Calculated properties

Within DFT-PBEsol, LaCePt2In6 (Amm2) is found to have a D(E) averaged from about 0.4 eV below to about 0.4 eV above E_F of 1.345 states/eV per atom, a spin polarization around the Fermi energy of 48.75 % and a maximum spin magnetic moment on a single atom of 0.702 μB.

Mg4Au4GaSn3 (P-43m) was studied in TM, where its D(E) averaged from about 0.4 eV below to about 0.4 eV above E_F equals 0.337 states/eV per atom.

Within HSE12, isoferroplatinum (FePt3) (remark: not the ground state) is found to have a D(E) averaged from about 0.4 eV below to about 0.4 eV above E_F of 0.274 states/eV per atom, a spin polarization around the Fermi energy of -21.82 % and a maximum spin magnetic moment on a single atom of 3.942 μB. As measured, it has an ordered moment of 3.3 μB (for Fe, neutron diffraction).

Within optPBE-vdW, CdAs2 (P-3m1) is found to have a D(E) averaged from about 0.4 eV below to about 0.4 eV above E_F of 0.326 states/eV per atom.

Within r2SCAN+SOC, YPd3Au2 (Cmmm) is found to have a D(E) averaged from about 0.4 eV below to about 0.4 eV above E_F of 0.479 states/eV per atom.

Within DFT-r2SCAN, NbWMo2Se8 (Pmm2) is found to have a D(E) averaged from about 0.4 eV below to about 0.4 eV above E_F of 0.308 states/eV per atom.

Within AM05, TaW3Si8 (Pmmm) is found to have a D(E) averaged from about 0.4 eV below to about 0.4 eV above E_F of 0.210 states/eV per atom.

InGeBi (Cm) was studied in DFT-r2SCAN (remark: doubtful: this method may have relaxed the cell to another structure than the given one), where its D(E) averaged from about 0.4 eV below to about 0.4 eV above E_F equals 0.491 states/eV per atom and its highest Γ-point phonon frequency of the simulation cell equals 109.6 1/cm.

HfTa3Cr8 (P-4m2) was studied in AM05, where its D(E) averaged from about 0.4 eV below to about 0.4 eV above E_F equals 0.901 states/eV per atom.

ordered Ga1.5Al0.5NSb (Cmm2) was studied in DFT-HSE06, where its D(E) averaged from about 0.4 eV below to about 0.4 eV above E_F equals 0.197 states/eV per atom.

Within DFT-PBEsol, In3Ga3N4Sb2 (P3m1) is found to have a D(E) averaged from about 0.4 eV below to about 0.4 eV above E_F of 0.230 states/eV per atom.

Within DFT-HSE06, NiGe2 (Fm-3m) (remark: doubtful) is found to have a D(E) averaged from about 0.4 eV below to about 0.4 eV above E_F of 0.249 states/eV per atom.